compound & symmetry & system & experimental value & method & remark & calculated band gap [eV] \\
\hline
orthorhombic Mg$_2$N$_4$SiSn & Aem2 & - & - & HSE06@PBE & - & 2.76 \\
rhombohedral PbNb$_2$O$_6$ (lead niobate) & R3 & +1% biaxial strain in the (0001) plane & - & PBE & - & 2.69 \\
W2MoS6 & - & sheet & - & HSE06@PBE & - & 2.47 \\
MoSeTe & P-6m2 & - & - & rev-vdW-DF2 & - & 0.00 \\
trigonal Al$_2$Ga$_3$N$_6$Y & P3m1 & - & - & PBE & - & 1.95 \\
orthorhombic La$_3$Sn$_7$ & Cmmm & - & - & PBEsol & - & 0.00 \\
4H-carborundum & - & - & band gap = 3.26 eV (4H, indirect) & HSE06 & - & 3.19 \\
rhombohedral Li$_7$O$_6$Sb & R3 & - & - & HSE06@PBE & - & 5.55 \\
monoclinic MoW$_3$ & P2/m & +1.5% uniaxial strain along [100], other dimensions held & - & PBEsol & - & 0.00 \\
rhombohedral AlIn$_2$O$_6$Sc & R3 & - & - & HSE06 & - & 4.49 \\
Ga4Se3S & - & sheet, -0.5% biaxial strain in its plane & - & HSEsol & - & 3.13 \\
BaSrHf2O6 & P4/mmm & at 9 GPa & - & LDA & - & 3.60 \\
Mo2S3Se & P-6m2 & P-6m2 order with 20% unlike pairs & Mo2S3Se (alloy, P63/mmc): optical gap = 1.79 eV (1 layer, photoluminescence) & LDA & - & 0.37 \\
monoclinic CNTh & C2/m & +1% biaxial strain in the (100) plane & - & HSE06 & - & 2.83 \\
tetragonal La$_2$Sb & I4/mmm & +0.8% biaxial strain in the (001) plane & unstrained La2Sb (I4/mmm): band gap = 0 eV (a metal, no gap) & PBE & - & 0.00 \\
trigonal S$_7$SeSn$_2$Zr$_2$ & P3m1 & at 0.5 GPa & - & PBE & - & 0.32 \\
Ag2Co7Sn2Bi & P3m1 & - & - & PBE & - & 0.00 \\
rhombohedral Al$_2$GaInS$_6$ & R3 & - & - & PBE+D3 & - & 1.65 \\
villiaumite (sodium fluoride) & - & at 3 GPa & NaF (NaCl structure, Fm-3m) at ambient pressure: band gap = 11.6 eV & r²SCAN+rVV10 & - & 7.68 \\
orthorhombic Al$_2$Ba$_3$Sn$_2$ & Immm & +2.4% biaxial strain in the (001) plane & - & MS2 & - & 0.00 \\
trigonal Cd$_2$S$_3$SeZn$_2$ & P3m1 & - & - & r²SCAN+rVV10 & - & 1.31 \\
monoclinic GeO$_6$Si$_2$ & C2 & -0.5% uniaxial strain along [010] & - & PBE & - & 4.68 \\
hexagonal Hg$_2$Pr & P6/mmm & - & - & r2SCAN & not the ground state & 0.00 \\
monoclinic CdMgSe$_5$Sn$_3$ & Cm & - & - & PBE & - & 0.38 \\
rhombohedral Na$_2$Ni$_3$O$_8$Sb & R$\bar{3}$m & - & - & PBEsol & - & 0.00 \\
hexagonal NaO$_9$Sb$_3$ & P6/mmm & +2% biaxial strain in the (0001) plane & - & PBE & - & 0.00 \\
Cd3ZnSe4 & Cm & +1% biaxial strain in the (010) plane & - & HSE06@PBE & - & 1.47 \\
tetragonal AlPO$_4$ (aluminium orthophosphate) & I$\bar{4}$ & - & AlPO4 (phase not stated): optical gap = 8.1 eV & r²SCAN0 & - & 8.67 \\
trigonal Ga$_2$N$_3$Sc & P3m1 & - & - & r2SCAN & - & 2.57 \\
TlPbI2Br & P4/mmm & at 1.5 GPa & - & PBE0@PBE & - & 2.07 \\
tetragonal GaGeLa & I$\bar{4}$m2 & - & - & r²SCAN+SOC & - & 0.00 \\
orthorhombic HfO$_6$Pb$_2$Ti & Pmm2 & - & - & r²SCAN+rVV10 & - & 2.70 \\